Simulation summary

At the r2SCAN level, HfNbSi₂CGe₃ in Cm shows an atomic volume of 16.9 A^3/atom.
According to rVV10, Hf₂ZrSe₃Te₃ in P31m has an atomic volume of 28.6 A^3/atom.
According to r2SCAN, LaPbO₂Br in I4mm has an atomic volume of 22.3 A^3/atom.
According to sX-LDA, K3OI in Pm-3m has an atomic volume of 27.5 A^3/atom. When it is measured, the volume is 29.49 Å³/atom (diffraction).
According to AM05, W in Pm3̄n has an atomic volume of 15.9 A^3/atom. In experiments on W (Pm-3n), the volume is 16.42 Å³/atom (diffraction).
According to PET-MAD-S 1.6 (machine-learned potential), RbLiZrF₆ in P312 has an atomic volume of 17.1 A^3/atom.
According to MACE-MPA-0 (machine-learned potential), Ir₃Si₂ in C2/m has an atomic volume of 14.4 A^3/atom.
According to MACE-MPA-0 (machine-learned potential), Ba₂CoAgC in P4/mmm has an atomic volume of 25.6 A^3/atom.
According to r2SCAN, InGa₃S₂Se₄ in P1 has an atomic volume of 25.5 A^3/atom.
According to r2SCAN, HfW in Fd3̄m has an atomic volume of 18.1 A^3/atom.
At the HSE12s level, HfFeGa5 in P4/mmm (-3.6% uniaxial strain along [100]) shows an atomic volume of 15.5 A^3/atom.
According to MACE-MPA-0+D3(BJ) (machine-learned potential), MgGa₄O₇ in C2/c has an atomic volume of 12.5 A^3/atom.
At the LDA level, H₄SnP₂F₂ in C2/m shows an atomic volume of 13.3 A^3/atom.
At the vdW-DF3-opt2 level, LaZrNi₄Ga₂ in P6̄m2 shows an atomic volume of 16.0 A^3/atom.
At the B3LYP level, FrFeF6 in R-3m shows an atomic volume of 19.7 A^3/atom.
According to MACE-MPA-0 (machine-learned potential), MgBeAsH in P3m1 has an atomic volume of 13.0 A^3/atom.
According to r2SCAN, CaLaPd2As2 in C2/m has an atomic volume of 21.9 A^3/atom.
At the optB86b-vdW level, YTiNb₂Ge₂ in P4mm shows an atomic volume of 18.9 A^3/atom.
According to HSE06+D3(BJ), GeSn₂S₆ in R3̄ has an atomic volume of 20.7 A^3/atom.
At the SG4 level, LaYO2H2 in P-4m2 (1 + 1 superlattice) shows an atomic volume of 13.3 A^3/atom.
According to PBEsol, ordered Ge₀.₂₅Si₀.₇₅ in Cc (-1.5% [100] uniaxial strain) has an atomic volume of 18.4 A^3/atom.
At the LDA level, ZrNiGe2 in P4/nmm shows an atomic volume of 15.5 A^3/atom.
At the r2SCAN+rVV10 level, Pb₂Cd₂SeSTe₂ in Pm shows an atomic volume of 27.6 A^3/atom.
At the HISS+SOC level, TaNb₂C₂ in Immm shows an atomic volume of 12.8 A^3/atom.
At the CHGNet 0.3.0 (machine-learned potential) level, Cu₂GeS₃ in Imm2 (+2.4% [001] uniaxial strain) shows an atomic volume of 18.8 A^3/atom.
At the TM level, Fr₂CuAgO₄ in Amm2 shows an atomic volume of 23.8 A^3/atom.
According to PBEsol, Mg₂CuAgSb₂ in P4̄m2 has an atomic volume of 21.1 A^3/atom.
According to HSE12s, Cu2Ga2TeS3 in C2 has an atomic volume of 21.0 A^3/atom.
According to optPBE-vdW, MgScCuZn in F-43m has an atomic volume of 17.2 A^3/atom.
At the WC level, Rb2KTeH in P4/mmm (+2% uniaxial strain along [100]) shows an atomic volume of 33.1 A^3/atom.
According to PET-OMAD-S (machine-learned potential), CoGa in R3̄m has an atomic volume of 11.5 A^3/atom. As measured, CoGa (Pm-3m) has a volume of 11.92 Å³/atom (diffraction).
According to PBEsol, Ba2LaTaO6 in C2/m (at 5 GPa) has an atomic volume of 15.3 A^3/atom.